| Formula | Space group | Case | Functional | Remark | net magnetization [μB per atom] | measured |
|---|---|---|---|---|---|---|
| MnFeNi6 | Cmmm, no. 65 | - | RPBE | - | 1.25 | - |
| CrNi2Pb3 | I41/amd, no. 141 | - | GGA-PBE | - | 0.00 | - |
| FeNiSiO4 | Pnma, no. 62 | - | PBE+U | - | 0.00 | - |
| BaVSe3 | P63/mmc, no. 194 | ferromagnetic (0001) sheets with alternating magnetization | WC | - | 0.00 | - |
| CoRhAl | Pmmm | - | GGA-PBEsol | - | 0.67 | - |
| Cs2TlNiF6 | Fm-3m, no. 225 | at a pressure of 5 GPa | RPBE | - | 0.13 | - |
| WVSi2 | Pmc21, no. 26 | - | LDA | - | 0.00 | - |
| EuNiAl4 | P21/m, no. 11 | - | PBE+U | - | 0.00 | - |
| BaNiF4 | Cmc21, no. 36 | - | GGA-PBE | - | 0.33 | - |
| MnPO4 | Cmcm | +2% biaxial strain in the (001) plane, other dimensions held | GGA-PBE | - | 0.67 | - |
| MnNbP2 | P-3m1, no. 164 | - | PW91 | - | 0.46 | - |
| LiFeH4 | Cmmm, no. 65 | - | WC | - | 0.28 | - |
| BaMnWHfO6 | F-43m, no. 216 | - | GGA-PBEsol | doubtful | 0.39 | - |
| MnNi2Zn | Pmmm, no. 47 | +3% [010]/[100] shear strain | WC | - | 1.08 | - |
| LaCrGe3 | P63/mmc, no. 194 | biaxially strained by +1.5% in the (11-20) plane | GGA-PBE | - | 0.27 | unstrained LaCrGe3 (hexagonal, P63/mmc): saturation moment per atom = 0.25 μB |
| EuCd2Sb2 | P-3m1, no. 164 | at a pressure of 6 GPa | LDA+U | - | 1.40 | EuCd2Sb2 (trigonal, P-3m1) at ambient pressure: saturation moment per atom = 1.4 μB (single crystal, in a saturating field, 2 K, isothermal magnetisation) |
| Pb2FeCoO6 | Fm-3m, no. 225 | at a pressure of 12 GPa | vdW-DF-cx | - | 0.42 | - |
| Fe2PtPd | I4/mmm, no. 139 | - | PW91 | - | 1.65 | - |
| La2TiInO6 | R-3, no. 148 | - | GGA-PBE | - | 0.10 | - |
| Fe2PI | R-3m, no. 166 | - | GGA-PBE | - | 0.00 | - |
| Sr3Rh2O7 | I4/mmm, no. 139 | - | GGA-PBEsol | - | 0.16 | - |
| L12 Fe3Ga | Pm-3m | - | MS2 | - | 1.73 | - |
| NdCoO3 | Pm-3m | - | GGA-PBEsol | - | 0.00 | - |
| Mn3TeO6 | R-3, no. 148 | biaxially strained by -2% in the (0001) plane | GGA-PBE | not the ground state | 1.50 | - |